DFT results

hexagonal La6CoSn2 in P-62m (-0.75% isotropic strain within the (0001) plane) was studied in PET-OMat-S (machine-learned potential), where its volume equals 30.7 Å³ per atom.

Within hybrid DFT (HSE06), tetragonal RuNiAl2 in P4/mmm is found to have an elastic Debye temperature of 576.6 K.

trigonal Ga8P3Sb5 in P3m1 was studied in DFT (PBEsol), where its volume equals 25.3 Å³ per atom.

Within DFT (PBEsol), rhombohedral CaCdPH in R-3m is found to have a formation energy of -0.60 eV per atom.

orthorhombic ReMoSe4 in Cmmm was studied in PET-OMat-S (machine-learned potential) (remark: doubtful: it relaxed to a cell whose proportions differ from the given one's by over 8%; without LO-TO splitting), where its highest zone-center phonon equals 258 cm⁻¹.

Within DFT-LDA, orthorhombic Mn2IrO4 in Imma (ordered, space group Imma, 62% unlike pairs) (remark: not the ground state) is found to have a calculated band gap of 0.00 eV.

Within DFT (r2SCAN), MnP-type MoAs (+2% isotropic strain within the (001) plane) is found to have a volume of 16.6 Å³ per atom.

triclinic C10H5ClF2N2OS in P-1 was studied in PBEsol+D3, where its calculated smallest direct gap equals 2.631 eV.

orthorhombic W2Si3C5 in Imm2 was studied in DFT (r2SCAN), where its volume equals 11.5 Å³ per atom.

tetragonal SrPd2ZnAl in I-4m2 was studied in hybrid DFT (HSE06), where its density of states within about 0.2 eV of the Fermi level equals 0.355 states/eV per atom.

Within DFT (PBEsol), α-TeO2 in P41212 is found to have an electron effective mass of 0.84 electron masses.

triclinic IBr3 in P-1 (under 1 GPa pressure) was studied in DFT-LDA (remark: doubtful), where its electron effective mass equals 0.34 electron masses.

Within hybrid DFT (HSE06), orthorhombic K2SBr3Cl3 in Fmm2 is found to have a formation energy of -0.90 eV per atom.

Within DFT (PBEsol), rhombohedral Mg4SnSe5 in R-3m (shear strain of +2.25% between the [0001] and [11-20] directions) (remark: doubtful) is found to have an electron effective mass of 0.27 electron masses.

monoclinic ZrMoWO8 in Cm (uniaxial strain ε = -1.5% along [010]) was studied in G0W0+BSE, where its binding energy of the lowest direct exciton equals 0.840 eV and its refractive index at 589 nm with excitons equals 2.028.

Within hybrid DFT (HSE06), rhombohedral AgCu2Bi4 in R-3m (under 1.5 GPa pressure) is found to have a calculated band gap of 0.00 eV.

trigonal GeIn4STe6 in P-3m1 was studied in MS0, where its density of states within about 0.4 eV of the Fermi level equals 0.283 states/eV per atom.

Within r²SCAN+D3(BJ), monoclinic In3Ga3Se4Te2 in Cm is found to have an electron effective mass of 0.13 electron masses.

monoclinic Hf2Zr2Se7Te in Pm was studied in rev-vdW-DF2, where its volume equals 25.7 Å³ per atom.

tetragonal YCrPt6 in P4/mmm was studied in PBEsol+DMFT, where its largest lasting moment of a d shell in the paramagnet equals 3.602 μB and its largest instantaneous moment of a d shell equals 3.829 μB.

Ti6W5Al in Immm (+3% uniaxial strain along [100], other dimensions held) was studied in DFT (PBEsol), where its calculated band gap equals 0.00 eV.

Experimentally, CuAlS2 (I-42d) has a volume of 18.57 Å³/atom (diffraction). Within DFT (r2SCAN), rhombohedral CuAlS2 in R3m is found to have a volume of 18.5 Å³ per atom.

Within DFT-LDA, orthorhombic B2PSb in Pmc21 (remark: doubtful: it includes the strain energy of another functional's geometry) is found to have a formation energy of 0.04 eV per atom.

AuIn2 in Pnma (-1% biaxial strain in the (010) plane) was studied in SOGGA11, where its density of states within about 0.4 eV of the Fermi level equals 0.381 states/eV per atom.

Within DFT (r2SCAN), tetragonal Na2LaReN4 in I-4 is found to have an electron effective mass of 0.89 electron masses.

Within hybrid DFT (HSE06), Ta8Ru3In in P4/mmm is found to have a density of states within about 0.4 eV of the Fermi level of 0.643 states/eV per atom.

orthorhombic La2PtCuAl4 in Amm2 was studied in DFT (PBEsol), where its density of states within about 0.2 eV of the Fermi level equals 0.393 states/eV per atom, its shear modulus (Hill average) equals 42.58 GPa, its Young's modulus (Hill average) equals 109.3 GPa, its Poisson's ratio (Hill average) equals 0.283, its longitudinal speed of sound in a polycrystal equals 4.629 km/s and its transverse speed of sound in a polycrystal equals 2.544 km/s.

rhombohedral Sn5SSe3Te in R3m was studied in DFT (PBEsol), where its formation energy equals -0.41 eV per atom.

Within DFT-LDA, orthorhombic RuC4O4 in Ibam (remark: doubtful) is found to have an electron effective mass of 2.27 electron masses.

orthorhombic PbZn2O3 in Immm was studied in hybrid DFT (HSE06), where its calculated smallest direct gap equals 2.898 eV and its hole mass (harmonic mean over directions) equals 0.716 m_e.

monoclinic Sb6S4Se2Te3 in Cm was studied in rev-vdW-DF2, where its lattice constant a equals 21.20 Å, its lattice constant b equals 4.080 Å, its lattice constant c equals 9.980 Å, its density equals 5.559 g/cm³, its mean distance to the nearest neighbour equals 2.818 Å and its β of the conventional cell equals 104.4 °.

tetragonal Au3PSe4 in I-42m was studied in PET-OMAD-S (machine-learned potential), where its volume equals 23.8 Å³ per atom.